DFT results

r²SCAN+rVV10 predicts that the scandium indium telluride Sc₂InTe₅ (space group C2/m, #12) (ISPIN = 1) has a crystal density of 5.64 g/cm^3, a crystal binding energy relative to isolated atoms of 3.91 eV/atom and a DOS at the Fermi level of 0.176 per eV per atom.

PBEsol+DMFT at 600 K with a fixed double counting, paramagnetic predicts that the vanadium iron silicide V₄Fe₃Si (space group Fmm2, #42) (double counting: fixed, bands: pbesol, kelvin: 600) has a theoretical paramagnetic-phase band gap from dynamical mean-field theory of 0.0 eV, a correlation-induced mass enhancement calculated with DMFT of 1.32, a γ_DMFT per f.u. of 23.4 mJ/(mol K²), a largest PM-state long-lived site magnetic moment along one axis calculated with DMFT of 0.25 Bohr magnetons and a maximum DMFT instantaneous local moment √⟨m_z²⟩ of 1.91 Bohr magnetons.

DFT (r2SCAN) gives the (102) face of Cs-Sc-In-Sn compound Cs₂ScInSn₃ (space group Pnma, #62) a surface energy σ of 0.10 J/m^2.

DFT (r2SCAN) predicts that the lanthanum copper oxide La₃CuO₅ (space group P2₁/m, #11) (ISPIN = 1) has a V/N of 17.5 Å3/atom.

DFT (r2SCAN) predicts that the Co-Be compound CoBe₃ (space group Fm3̄m, #225) has a crystal density of 4.35 g/cm^3, an energy above the lowest-energy combination of other phases of 86 meV atom⁻¹, a crystal binding energy relative to isolated atoms of 4.17 eV/atom and a DOS at the Fermi level of 0.41 per eV per atom.

DFT (r2SCAN) gives GdZn3O4 (space group P-3m1) a crystal density of 6.09 g/cm^3, an energy above the lowest-energy combination of other phases of 168 meV atom⁻¹, a crystal binding energy relative to isolated atoms of 4.49 eV/atom and a DOS at the Fermi level of 0.08 per eV per atom.

r²SCAN+rVV10 predicts that AsF (arsenic monofluoride) (space group P1̄, #2) has a crystal density of 4.11 g/cm^3, an energy above the lowest-energy combination of other phases of 19 meV atom⁻¹ and a crystal binding energy relative to isolated atoms of 3.49 eV/atom.

hybrid DFT (HSE06) predicts that the barium iron oxide Ba₂Fe₃O₇ (space group R3m, #160) has a maximum magnetic moment on an individual atom of 3.71 Bohr magnetons, a μ_0M_s of 0.00 T and a lowest energy among non-FM spin configurations, referenced to FM of -313 meV per magnetic atom.

DFT (r2SCAN) predicts that the (105) face of iron silicide Fe₉Si (space group P4/mmm, #123) has a vacuum work function of 4.84 eV.

r²SCANh predicts that the barium cobalt oxide Ba₂Co₂O₅ (space group P2₁, #4) has an enthalpy of formation of -2.14 eV/atom.

r²SCAN, harmonic predicts that YRb₂SbS₄ (space group R3̄m, #166) has a r2SCAN-calculated lowest optical vibrational frequency at Γ (minus sign for imaginary modes) of -28 cm^-1, a r2SCAN wavenumber of the highest optical mode at Γ excluding the non-analytical term of 296 cm^-1, a min. cell-doubling phonon freq. (r2SCAN, imaginary as negative) of -82 cm^-1, a largest imaginary phonon frequency (r2SCAN, given as negative, 0 if none) of -91 cm^-1 and a highest frequency in the r²SCAN phonon dispersion of 312 cm^-1.

DFT (r2SCAN) gives CuBS₂ (space group P1̄, #2) a crystal density of 3.14 g/cm^3 and a crystal binding energy relative to isolated atoms of 4.39 eV/atom.

r²SCAN+rVV10 predicts that the ruthenium vanadium oxide RuVO₅ (space group C2/c, #15) has a maximum magnetic moment on an individual atom of 1.15 Bohr magnetons, a μ_0M_s of 0.00 T and a lowest energy among non-FM spin configurations, referenced to FM of -177 meV per magnetic atom.

DFT (r2SCAN) predicts that Ni7B (space group Pnma) (remark: the magnetic order is undecided) has a maximum magnetic moment on an individual atom of 0.80 Bohr magnetons, a μ_0M_s of 0.00 T, an abs((N_↑ − N_↓)/(N_↑ + N_↓)) at E_F of 0.00 % and a lowest energy among non-FM spin configurations, referenced to FM of -4 meV per magnetic atom.

DFT (r2SCAN) predicts that the gallium molybdenum oxide GaMoO₂ (space group P2₁/m, #11) has a V/N of 12.2 Å3/atom.

r²SCAN+U+rVV10 gives FeOBr (space group Pca21) a modulus of elasticity in shear of 11 GPa and a Young's modulus of 28 GPa.

r²SCANh predicts that Sr3LaNb3O12 (space group R3) has a net spin moment of 0.00 Bohr magnetons per atom.

DFT (r2SCAN) gives Mg3Mn2N4 (space group P42/n) a V/N of 10.4 Å3/atom.

r²SCAN+U gives the cadmium iron oxide Cd₇Fe₂₃O₄₀ (space group P1, #1) a V/N of 11.6 Å3/atom.

r²SCAN+rVV10 gives Ca₄HfSi₄O₁₄·5H₂O (space group P1, #1) a B_0 of 77 GPa.

r²SCAN+rVV10 predicts that ZnSnS (space group Pmm2) has a V/N of 21.7 Å3/atom.

DFT (PBEsol) predicts that the yttrium iron boride YFe₂B₂ (space group I4/mmm, #139) has a modulus of elasticity in shear of 91 GPa and a Young's modulus of 223 GPa.

DFT (r2SCAN) gives the yttrium iron silicide Y₃Fe₂Si₃ (space group Cmcm, #63) a B_0 of 93 GPa.

AMSET (on r²SCAN's bands) predicts that the magnesium zinc beryllium telluride MgZn₂BeTe₄ (space group I4̄, #82) (light: 450, lifetime: 1, gap: HSE06, bands: semilocal) has an electron mobility in the cell of 272.1 cm2/V·s and a hole mobility (μ_h) of the cell's absorber of 61.4 cm2/V·s.

a Pourbaix diagram (r²SCAN, with tabulated energies of ions and oxides) gives Ruddlesden–Popper Ti₂Sr₃O₇ (pH: 7, window: pH) an aqueous decomposition free energy ΔG_pbx at 1.23 V and pH 7 of 0.25 eV/atom, a fraction of atoms, not counting oxygen and hydrogen, that pass into solution or the gas phase at pH 7 and a potential of 1.23 V of 60 % and a Pilling–Bedworth ratio for the O-containing solids formed at pH 7 and 1.23 V of 0.4.

r²SCAN+U gives CuTiO3 (space group Cc) a B_0 of 162 GPa.

r²SCAN+U predicts that Mn₂NiSb₂O₁₀ (space group P4₂/mnm, #136) has a theoretical band-gap energy of 0.82 eV.

r²SCAN+rVV10 gives GeSeS₃ (space group C2, #5) an enthalpy of formation of -0.13 eV/atom.

DFT (r2SCAN) predicts that the (010) surface of Cs2SiP2 (space group Ibam) has a surface energy σ of 0.13 J/m^2.

DFT (r2SCAN) predicts that the lutetium iron silicide LuFe₄Si₂ (space group Pnnm, #58) has a net spin moment of 0.00 Bohr magnetons per atom.

r²SCAN+U+rVV10 predicts that the yttrium vanadium iodide YVI₅ (space group Cmcm, #63) has a maximum magnetic moment on an individual atom of 2.66 Bohr magnetons, a μ_0M_s of 0.00 T and a lowest energy among non-FM spin configurations, referenced to FM of -12 meV per magnetic atom.

r²SCAN+rVV10 predicts that the bismuth gallium oxide BiGaO₂ (space group P1̄, #2) has a net spin moment of 0.00 Bohr magnetons per atom.